With r²SCAN, we obtain for La6Pd2Sn [Immm, #71] a states at the Fermi level of 0.93 per eV per atom.
Calculations on CaCo2GeC [Cmcm, #63] with r²SCAN yield a permittivity at 633 nm (ε1) of 5.7 and a permittivity at 633 nm (ε2) of 21.
With r2SCAN+rVV10, we obtain for C18H32N8O2 [P-1, #2] a gap slope with pressure of -40.4 meV/GPa, a computed gap slope with log volume of 0.54 eV, a computed least direct gap slope with log volume of 0.52 eV and a hydrostatic bulk modulus of 13.4 GPa.
With r2SCAN shifted to the HSE06 gap, we obtain for silver tantalate [R-3, #148] an onset of direct absorption at 1 per μm of 4.43 eV, a computed onset above band gap of 0.48 eV, an onset of direct absorption at 10 per μm of 4.83 eV, a direct absorption at 589 nm of 0.00 per μm and an efficiency of an ideal solar cell 0.5 μm thick by direct absorption of 0.0 %.
With r²SCAN, we obtain for Ca3BiO6 [R-3, #148] a bulk modulus of 96 GPa.
With r²SCAN, we obtain for YAu4In [P4/mmm, #123] an energy of formation of -0.51 eV/atom.
With r²SCAN, we obtain for CuAu3Zn [C2/c] a mean interband ε2 from 800 to 2500 nm of 22.
With r²SCAN, we obtain for Hf2TaB6 [P6/mmm, #191] a quadrupole coupling size (Ta) of 999 MHz, a highest NQR line (Ta) of 214 MHz, a field gradient Vzz (B) of -0.15 ×10²¹ V/m², a field gradient's asymmetry (B) of 0.42, a quadrupole coupling size (B) of 0.148 MHz and a highest NQR line (B) of 0.076 MHz.
With r²SCAN, we obtain for Ti2VZnN [P4/mmm, #123] a mean Bader basin volume (Ti) of 10.9 Å³, a mean Bader basin volume (V) of 12.5 Å³, a mean Bader basin volume (Zn) of 20.8 Å³ and a mean Bader basin volume (N) of 11.0 Å³.
Calculations on CeP2S6 [P42/m, #84] with r2SCAN+rVV10 yield a hole mass (in the ab plane) of 2.4 m_e and a hole mass (along c) of 4.8 m_e.
Calculations on Fe4CoGa2 [R-3m] with r²SCAN yield a mean Bader charge (Fe) of 0.06 e, a mean Bader charge (Co) of -0.28 e and a mean Bader charge (Ga) of 0.03 e.
With r2SCAN+rVV10, we obtain for AuTeBr [P21/c, #14] an energy above hull of 0.0 meV/atom, a cohesive energy of 2.84 eV/atom, a density of 7.76 g/cm³ and a formation energy with spin-orbit coupling of -0.234 eV/atom.
With r²SCAN, we obtain for HfRh6As4 [P-6m2, #187] a nearest neighbours (Rh–As) of 2.36 Å and a nearest neighbours (Hf–Rh) of 2.97 Å.
Calculations on silver cyanide [R3m, #160] with r2SCAN+rVV10 yield a nearest neighbours (C–N) of 1.16 Å and a nearest neighbours (Ag–C) of 2.02 Å.
Calculations on C18H18N2O [P21, #4] with r2SCAN+rVV10 yield a volume of 8.9 Å³/atom.
Calculations on Zr2Nb2Pd [I4/mmm, #139] with r²SCAN yield a states at the Fermi level of 0.87 per eV per atom.
Calculations on Ba2PtAuN [P4/mmm, #123] with r2SCAN+rVV10 yield a quadrupole coupling size (N) of 0.222 MHz and a highest NQR line (N) of 0.167 MHz.
Calculations on Ir2CuZn5 [I4/mmm] with r²SCAN yield a shear modulus of 68.5 GPa, a Young's modulus of 182 GPa, a Poisson ratio of 0.33, a density of 12.1 g/cm³, a hydrostatic bulk modulus of 176 GPa and a universal anisotropy index of 0.69.
Calculations on Li2Mg3Pt2Ga [P-4m2, #115] with r²SCAN yield a mean Bader charge (Li) of 0.84 e, a mean Bader charge (Mg) of 1.52 e, a mean Bader charge (Pt) of -3.12 e and a mean Bader charge (Ga) of 0.00 e.
Calculations on Fe2AlSi [Fm-3m] with r²SCAN (remark: metallic, and in good metals electrons carry most of the heat) yield a bulk over shear modulus of 1.67, a longitudinal sound speed of 8.17 km/s, a transverse sound speed of 4.71 km/s, a mean sound speed of 5.23 km/s, a Debye temperature of 708 K and a minimum lattice thermal conductivity of 2.0 W/(m K).
Calculations on Ba3SnNb2O9 [P-3m1, #164] with r²SCAN yield a field gradient Vzz (Sn) of -3.21 ×10²¹ V/m², a field gradient's asymmetry (Sn) of 0.00, a field gradient Vzz (Nb) of 3.02 ×10²¹ V/m², a field gradient's asymmetry (Nb) of 0.00, a quadrupole coupling size (Nb) of 23.4 MHz and a highest NQR line (Nb) of 3.90 MHz.
Calculations on LaPdF6 [P-1, #2] with r2SCAN shifted to the HSE06 gap yield an onset of direct absorption at 1 per μm of 3.45 eV, a computed onset above band gap of 0.11 eV, an onset of direct absorption at 10 per μm of 3.48 eV, a direct absorption at 589 nm of 0.00 per μm and an efficiency of an ideal solar cell 0.5 μm thick by direct absorption of 1.0 %.
With r²SCAN, we obtain for Ti4MoIr5 [P4/mmm] a reflectance (450 nm) of 58 %, a reflectance (550 nm) of 58 %, a reflectance (633 nm) of 57 % and a reflectance (650 nm) of 56 %.
With r²SCAN, we obtain for the 121Sb Mössbauer resonance in Sc4SbPTe2 [P2/m, #10] an isomer shift against InSb (Sb) of 1.52 mm/s, a quadrupole coupling (Sb) of 0.15 mm/s, a field gradient Vzz (Sb) of -0.34 ×10²¹ V/m² and a field gradient's asymmetry (Sb) of 0.52.
Calculations on YScSb [P4/nmm, #129] with r²SCAN yield a magnetisation of 0.052 T and a spin polarisation at Fermi level of 24 %.
With r2SCAN+rVV10, we obtain for SrPbSiS4 [P21/m, #11] an electron density of states mass of 1.9 m_e, an effective density of conduction states at 300 K of 6.8e+19 per cm³, a distance to the next conduction band of 0.06 eV, a hole mass of 1.5 m_e, a hole density of states mass of 2.1 m_e and an effective density of valence states at 300 K of 7.6e+19 per cm³.
With HSE, we obtain for gamma-trilithium phosphate a computed band gap of 7.87 eV. Experimentally, Li3PO4 (Pnma) has an optical gap of 8.37 eV (single crystal, 78 K, optical absorption edge at K = 100 cm-1).
With r²SCAN, we obtain for Cu3ZnTe4 [P-43m] an elastic constant (C11) of 44.4 GPa, an elastic constant (C12) of 34.2 GPa and an elastic constant (C44) of 15.0 GPa.
Calculations on La2CoGa4Sn2 [I4/mmm, #139] with r²SCAN yield a states at the Fermi level of 0.39 per eV per atom.
With r²SCAN, we obtain for barium cadmium pyrophosphate [P-1, #2] an electron density of states mass of 0.57 m_e, an effective density of conduction states at 300 K of 1.1e+19 per cm³, a distance to the next conduction band of 1.66 eV, a hole mass of 7.9 m_e, a hole density of states mass of 9.6 m_e and an effective density of valence states at 300 K of 7.5e+20 per cm³.
With r²SCAN, we obtain for RaNiIO6 [P312, #149] a sizes of spin moments (with spin-orbit coupling, Ni) of 0.87 μB and a net spin moment (with spin-orbit coupling) of 1.00 μB per formula unit.
With r²SCAN, we obtain for SrLaAg2 [Amm2, #38] a mean Bader basin volume (Sr) of 21.6 Å³, a mean Bader basin volume (La) of 28.5 Å³ and a mean Bader basin volume (Ag) of 34.7 Å³.